r2SCAN meta-GGA gives tetragonal LaNiPdSnSb in P4/nmm a permittivity at 633 nm (ε1) of 2.2 and a permittivity at 633 nm (ε2) of 12.
r2SCAN meta-GGA gives Na2MnS3 in C2/m a largest spin moment within a sphere of 3.05 μB.
r2SCAN+rVV10 gives orthorhombic copper hypophosphite in Pbca a field gradient Vzz (Cu) of -14.1 ×10²¹ V/m², a field gradient's asymmetry (Cu) of 0.05, a quadrupole coupling size (Cu) of 74.9 MHz, a highest NQR line (Cu) of 37.5 MHz, a field gradient Vzz (P) of -2.06 ×10²¹ V/m² and a field gradient's asymmetry (P) of 0.69.
r2SCAN+rVV10 predicts that monoclinic Na₂Sc₂USe₆ in C2/m has an energy above hull of 22 meV/atom, a cohesive energy of 4.73 eV/atom, a density of 5.00 g/cm³ and a formation energy with spin-orbit coupling of -1.735 eV/atom.
r2SCAN meta-GGA predicts that hexagonal Sc₂ZrZn₆ in P6/mmm has an interband ε2 (0.5 eV) of 55, an interband ε2 (0.75 eV) of 27, an interband ε2 (1 eV) of 28, an interband ε2 (1.25 eV) of 25, an interband ε2 (1.5 eV) of 19 and an interband ε2 (2 eV) of 12.
r2SCAN meta-GGA gives orthorhombic lithium hydroxychloride in Pnma a gap slope with pressure of 88.7 meV/GPa, a calculated gap slope with log volume of -2.09 eV, a calculated least direct gap slope with log volume of -2.23 eV and a hydrostatic bulk modulus of 23.6 GPa.
r2SCAN+rVV10 gives Ba3Sn2P4 in P21/c an elastic constant (C46) of 11.0 GPa.
r2SCAN meta-GGA predicts that tetragonal Sr₂AgAu₃Ge₄ in P-4m2 has a nearest neighbours (Au–Ge) of 2.54 Å, a nearest neighbours (Ag–Ge) of 2.66 Å and a nearest neighbours (Sr–Ge) of 3.39 Å.
r2SCAN meta-GGA gives MgZn2Ga2 in I4/mmm a mean Bader basin volume (Mg) of 7.5 Å³, a mean Bader basin volume (Zn) of 16.4 Å³ and a mean Bader basin volume (Ga) of 23.4 Å³.
r2SCAN meta-GGA gives Tl2Ba2CuO6 in Cmce a nearest neighbours (Cu–O) of 1.94 Å, a nearest neighbours (Tl–O) of 2.00 Å and a nearest neighbours (Ba–O) of 2.71 Å.
HSE06 hybrid DFT gives rhombohedral Sr₆Os₂ON₆ in R-3 a calculated least direct gap of 0.52 eV.
r2SCAN+rVV10 predicts that Y2N in P-3m1 has a shear modulus of 42.0 GPa, a Young's modulus of 108 GPa, a Poisson ratio of 0.29, a density of 5.07 g/cm³, a hydrostatic bulk modulus of 83.4 GPa and a universal anisotropy index of 3.1.
r2SCAN meta-GGA gives CsV3O8 in P21/m an elastic constant (C44) of 4.9 GPa, an elastic constant (C55) of 11.6 GPa, an elastic constant (C66) of 41.3 GPa, an elastic constant (C15) of 5.7 GPa, an elastic constant (C25) of 3.7 GPa and an elastic constant (C35) of 6.0 GPa.
r2SCAN+rVV10 predicts that trigonal FrRb₂At₃ in P-3m1 has a formation energy of -1.5 eV/atom.
r2SCAN+rVV10 gives AgGaIBr3 in P1 an electrons per atom (filled shells, Ag 4d) of 9.9, a band centre from the valence band top (filled shells, Ag 4d) of -2.04 eV, an electrons per atom (filled shells, Ga 4s) of 1.0, a band centre from the valence band top (filled shells, Ga 4s) of -7.33 eV, an electrons per atom (filled shells, Ga 4p) of 1.7 and an electrons per atom (filled shells, I 5p) of 5.2.
r2SCAN meta-GGA gives tetragonal CaIrSb₂ in P4/nmm a unscreened plasma energy of free electrons of 4.74 eV, a least unscreened plasma energy over polarisations of 2.32 eV, a lowest plasmon of 16.01 eV, a plasmonic quality −ε1/ε2 at 633 nm of 0.29, a sunlight absorbed by an opaque piece of 39 % and a daylight through a 10 nm film of 30 %.
r2SCAN+rVV10 gives rhombohedral Cs₃Tl₃PbI₈ in R-3m a band centre from the valence band top (filled shells, Pb 6s) of -6.68 eV, an electrons per atom (filled shells, Pb 6p) of 1.6, an electrons per atom (filled shells, I 5p) of 5.5 and a band centre from the valence band top (filled shells, I 5p) of -1.08 eV.
r2SCAN meta-GGA gives tetragonal Zr₂MnGe₂ in P4/mbm a nearest neighbours (Ge–Ge) of 2.53 Å, a nearest neighbours (Mn–Ge) of 2.64 Å and a nearest neighbours (Zr–Ge) of 2.71 Å.
r2SCAN meta-GGA gives orthorhombic barium metaniobate in Pbam a r2SCAN gap without the coupling of 3.09 eV. Measurements on BaNb2O6 (C2221) find a band gap of 3.77 eV (powder, diffuse reflectance).
r2SCAN meta-GGA predicts that rhombohedral Na₃U₃TaN₈ in R-3m has an electron mass (in the ab plane) of 14 m_e.
r2SCAN+rVV10 gives Ba4Tb2Cd3S10 in Cmc21 an elastic constant (C44) of 21.3 GPa, an elastic constant (C55) of 32.1 GPa and an elastic constant (C66) of 28.5 GPa.
r2SCAN meta-GGA predicts that tetragonal Ir₂HfAl in P4/mmm has a shear modulus of 110 GPa, a Young's modulus of 286 GPa, a Poisson ratio of 0.30, a density of 16 g/cm³, a hydrostatic bulk modulus of 236 GPa and a universal anisotropy index of 0.25.
r2SCAN meta-GGA gives monoclinic Mg₂Ag₂Au₃ in C2/m an elastic constant (C46) of -1.5 GPa.
r2SCAN meta-GGA predicts that PbInF4 in P-1 has an energy above hull of 63 meV/atom, a cohesive energy of 3.95 eV/atom, a density of 6.47 g/cm³ and a formation energy with spin-orbit coupling of -2.426 eV/atom.